Computed values

Formula; Space group; Case; Method; Result; experiment
AgHfRbTe3; P21/m; -; r2SCAN+rVV10; "modulus of rigidity (G) 14 GPa; Young's modulus (Y) 36 GPa"; -
CaAg2Te2; P-3m1; -; r2SCAN; "ρ_calc 6.15 g/cm^3; decomposition energy (negative if stable) 15 meV atom⁻¹; cohesive energy Ec 3.29 eV per atom"; -
CaO3Sn2; Pnma; -; r2SCAN+rVV10; "κ_lat along the a axis at 300 K from the phonon Boltzmann equation in r2SCAN 10.18 W/mK; lattice thermal conductivity along the b axis at 300 K (BTE, r2SCAN) 2.44 W/mK; phonon thermal conductivity along the c axis at 300 K from r2SCAN Boltzmann transport calculations 5.28 W/mK; MFP below which phonons contribute 50% of κ_lat at 300 K (r²SCAN, BTE) 77.1 nm; κL (avg., isotopically pure, 300 K, r2SCAN-BTE) 6.09 W/mK; four-phonon scattering fraction for heat-carrying modes at 300 K from the Boltzmann transport equation with r2SCAN 7.1 %"; -
BMg3N3; P63cm; -; r2SCAN; E_f -1.04 eV per atom; -
CdBeTe2; Pna21; -; HSE06; calculated band gap 2.73 eV; -
Al4Mn; I4/m; (121)-oriented surface; r2SCAN; electron work function 4.15 eV; -
C3Ho2W2; C2/m; (001)-oriented surface; r2SCAN; electron work function 4.50 eV; -
Ga4Se3Te; P63mc; -; r2SCAN+D4; static dielectric constant ε0 9.4; -
Nd5Co2O12; C2/m; -; r2SCAN; spectrally averaged (400–700 nm) volume-normalised absorption of a small nanosphere in water 8.3 μm² per μm³; -
CdS3Zn2; Imm2; (100)-oriented surface; r2SCAN; surface energy σ 0.49 J/m²; -
CrIn3O6; Ia-3; -; HSE06; calculated band gap 3.25 eV; -
double perovskite Ba2MnO6W; -; -; a learned potential, harmonic, on a structure that the potential relaxed and DFT didn't; "wavenumber of the lowest-lying q = 0 optical phonon computed with an ML potential (negative for an unstable mode) 98 1/cm; ω_max(Γ) (MLIP, no LO-TO splitting) 820 1/cm; MLIP-predicted frequency of the softest cell-doubling mode (negative for an unstable mode) 79 1/cm; largest imaginary phonon frequency from a machine-learning potential (given as negative, 0 if none) 0 1/cm; upper limit of the phonon spectrum predicted by an ML potential 820 1/cm; MLIP-predicted mean phonon wavenumber 302 1/cm"; highest zone-centre phonon 810 cm⁻¹ (powder, Raman)